- Ni₃Os₅ in P6̄m2: DFT (r2SCAN) calculated band gap 0.00 eV
- GdMgSn in I4/mmm: DFT (r2SCAN) density 6.38 g/cm³, energy above competing phases -61 meV/atom, cohesive energy 3.65 eV/atom, states at Fermi level 0.33 per eV per atom
- MgZnTe₂ in I4̄2d: DFT (r2SCAN) electronic permittivity by r2SCAN 6.21
- Mn₂TaMoO₆ in R3: r2SCAN+U formation energy -2.42 eV/atom
- Cu₂MnO₄ in P2₁: DFT (r2SCAN) magnetic moment 0.00 μB/atom
- LiPbBr₃ in R3̄: hybrid DFT (HSE06) calculated least direct gap 3.95 eV
- AcPaO₄ in C2/c: DFT (r2SCAN) density 9.43 g/cm³, cohesive energy 7.41 eV/atom
- BaLaMnO₄ in I4mm: r2SCAN+U+rVV10 volume 14.3 Å³/atom
- ReIr₃ in Pm3̄m: DFT (r2SCAN) magnetic moment 0.00 μB/atom
- Mg(ClO4)2·2H2O in C2/m: r2SCAN+rVV10 density 2.37 g/cm³, energy above competing phases 45 meV/atom, cohesive energy 3.27 eV/atom
- half-Heusler ZrPdSn: the RPA on formation and cohesion (on PBEsol's orbitals) (remark: from hcp Zr and white Sn) formation energy by the RPA -0.90 eV per atom
- Tl₂PbTe₂ in R3m: r2SCAN+rVV10 shear modulus 14 GPa, Young's modulus 36 GPa
- Na3Bi5O12 in Pm: DFT (r2SCAN) formation energy -1.24 eV/atom
- HgAu2O4 in I41/a: r2SCAN+D4 formation energy -0.32 eV/atom
- BaCuSn₃ in I4mm: DFT (r2SCAN) magnetic moment 0.00 μB/atom
- RbBi₃O₄F₂ in Amm2: G0W0 from r2SCAN (with r2SCAN's spin-orbit coupling added) calculated least direct gap by G0W0 with spin-orbit coupling 4.06 eV, calculated excess of the least direct gap over the band gap by G0W0 with spin-orbit coupling 0.05 eV
- Sc₂Co₄BeSi in R3̄m: DFT-PBE magnetic moment 0.00 μB/atom
- KCrF3 in P4/mmm: r2SCAN+U largest atomic moment 3.12 μB, magnetisation 0.00 T, lead of parallel spins over the best other order -20 meV per magnetic atom [experimental value: KCrF3 (monoclinic perovskite (I112/m), C2/m): ordered moment = 3.34 μB (for Cr, 10 K, neutron powder diffraction)]
- MnTaO₂N in Cc: DFT (r2SCAN) density 8.13 g/cm³, energy above competing phases 57 meV/atom, cohesive energy 6.38 eV/atom
- MnFeVO5 in C2/c, transition: Néel: r2SCAN+U fit to orders mean-field Néel temperature by the fit to orders 411 K, Curie-Weiss temperature by the fit to orders -514 K, magnon bandwidth by the fit to orders 52 meV, magnon speed by the fit to orders 11.2 km/s
- CaC₂O₄ in P4₂/mnm: r2SCAN+rVV10 density 2.45 g/cm³, energy above competing phases 148 meV/atom, cohesive energy 6.07 eV/atom
- Ge₂TeS in Cm: DFT-PBE density 5.10 g/cm³, cohesive energy 3.37 eV/atom
- CrV2O6 in P42/mnm: DFT-PBE formation energy -2.21 eV/atom
- Sc₂V₃Si₄ in P2₁/c: DFT-PBE magnetic moment 0.00 μB/atom
- RbNa₂CrO₄ in I4̄2m: r2SCAN+U calculated least direct gap 0.77 eV
- LiAlC in F4̄3m: DFT (r2SCAN) volume 9.8 Å³/atom
- Nb₆RhGe in Pm3̄: DFT-PBE formation energy -0.27 eV/atom
- Cs₅Sc₂Ga₃S₁₀ in C2/c: hybrid DFT (HSE06) calculated least direct gap 3.99 eV, energy above competing phases 33 meV/atom
- CrNbVO₆ in P4₂nm: r2SCAN+U density 5.13 g/cm³, energy above competing phases 7 meV/atom
- Cs₂TlMnF₆ in Fm3̄m: DFT-PBE magnetic moment 0.40 μB/atom
- Ru₇B₆P in P6̄: DFT (r2SCAN) magnetic moment 0.00 μB/atom
- TlCo2RuO6 in P312: DFT (r2SCAN) calculated least direct gap 0.61 eV